Computed values

Within the study of adsorption in HSE06+D4 (starting from r2SCAN's structures), the (131) surface of NiPt5 (Cmmm) is found to have a HSE06+D4 adsorption energy of hydrogen of -0.69 eV, a HSE06-D4 adsorption energy of CO of -2.00 eV and a HSE06+D4 adsorption energy difference ΔE_H* − ΔE_CO* of 1.31 eV.

Within r2SCANh, tetragonal PbTb2Te (I4_1/amd) is found to have a volume of 30.4 A^3/atom.

triclinic (NH4)2C4O6N8·2H2O (P-1) was studied in r2SCAN+rVV10, where its volume equals 9.0 A^3/atom. In experiments on (NH4)2C4O6N8·2H2O (P-1), the volume is 9.45 Å³/atom (173 K, diffraction).

orthorhombic Sn2InNa (P2_12_12_1) was studied in r²SCAN, where its volume equals 30.0 A^3/atom.

Within an optimally tuned hybrid (PBE-based, with a spin-orbit correction), tetragonal V2Mg2SrO8 (I4_1cd) is found to have a theoretical band gap indirectness (E_dir − Eg) from the optimally tuned hybrid of 0.07 eV.

Within r2SCAN+rVV10, against HSE06's band edges, Fe on Sb's site in Sb4Se3S3 (Pmc21) is found to have an EC − ED of 1.38 eV, an acceptor energy level EA measured from the top of the valence band of 0.98 eV, a depth of the defect's deepest level from the nearer band edge of 0.52 eV and a defect emission peak energy of 0.73 eV.

Within r²SCAN, the (21-1) surface of Y2FeCrO6 (P21/c) is found to have an ionization energy of 5.27 eV.

Within r2SCAN, against HSE06's band edges, the Na_i defect in monoclinic Mo5Bi14O36 (C2) is found to have an EC − ED of 0.83 eV and a depth of the defect's deepest level from the nearer band edge of 0.83 eV.

tetragonal InRu3V2 (P4/mmm) was studied in r²SCAN, where its shear modulus μ equals 91 GPa and its Young's modulus equals 239 GPa.

The V_Te^0 defect in orthorhombic SnCu2K2Te4 (Fmm2) was studied in r2SCAN+rVV10, where its change in total cell magnetization due to one vacancy equals 0.00 Bohr magnetons.

Within HSE06, Mg8Mn3O11 (R-3m) is found to have a maximum local magnetic moment of 4.24 Bohr magnetons, a magnetization of 0.00 T and an E(lowest non-FM order) − E(FM) of -60 meV per magnetic atom.

orthorhombic CuCa2 (Pnma) was studied in r2SCAN+rVV10, where its theoretical electronic band gap equals 0.00 eV.

NaCd11(CN2)12 (C2/m) was studied in B3LYP, where its theoretical electronic band gap equals 0.00 eV.

Within r2SCAN+rVV10, PbHg7Cd24Se32 (P-43m) is found to have an E_f of -0.60 eV/atom.

PrCoGe (P4/nmm) was studied in r²SCAN, where its K0 equals 73 GPa.

Within r2SCAN+rVV10, tetragonal Cu3SbTe4 (I-42m) (remark: another defect is cheaper) is found to have a minimum site-exchange energy of two unlike atoms of 1.23 eV.

orthorhombic Ta3ScC4(201) (Cmmm) was studied in r²SCAN, where its surface energy γ equals 1.67 J m⁻².

monoclinic Sn3S4 (P2_1/c) was studied in r2SCAN+rVV10, where its theoretical electronic band gap equals 0.98 eV.

Within the study of doping limits (r2SCAN, against HSE06's band edges), Rb3Hg2Cl2F5 (I4/mmm) is found to have an n-type doping limit below the conduction band minimum of 0.63 eV.

cubic SnSc3N (Pm-3m) was studied in r2SCAN, harmonic, where its lowest zone-center optical phonon frequency from r2SCAN (imaginary modes shown as negative) equals 153 1/cm, its highest zone-centre mode frequency from r²SCAN, neglecting LO–TO splitting equals 478 1/cm, its DFT (r2SCAN) frequency of the lowest-lying period-doubling lattice mode (imaginary taken as negative) equals 76 1/cm, its max. imag. phonon freq. (r2SCAN, listed as negative, 0 if none) equals 0 1/cm, its highest r2SCAN phonon frequency equals 478 1/cm and its mode-averaged phonon frequency ω_avg from the r2SCAN meta-GGA equals 239 1/cm.

triclinic NbMnO4 (P-1) was studied in r²SCAN, where its maximum local magnetic moment equals 3.23 Bohr magnetons, its magnetization equals 0.00 T and its E(lowest non-FM order) − E(FM) equals -26 meV per magnetic atom.

Within the study of a defect in HSE06 (on r2SCAN+rVV10's structures), the O_N defect in monoclinic C2H2N6 (P2_1/c) is found to have an impurity donor depth below the bottom of the conduction band with the HSE06 hybrid functional of 2.59 eV, a defect acceptor charge transition level (CTL) relative to EV from the HSE06 hybrid functional of 2.19 eV and a depth of the deepest CTL from the closest band edge (HSE06 hybrid functional) of 2.16 eV.

BiB3O6 (C2) was studied in G0W0 with spin-orbit coupling, where its theoretical electronic band gap equals 5.83 eV. In the lab, it shows a band gap of 4.55 eV (single crystal).

Within r²SCAN, delta-Ni3Nb is found to have a mass density of 9.25 g/cc, an E_hull (compound itself excluded from the hull) of -77 meV per atom and an electronic DOS g(EF) of 0.63 per eV per atom.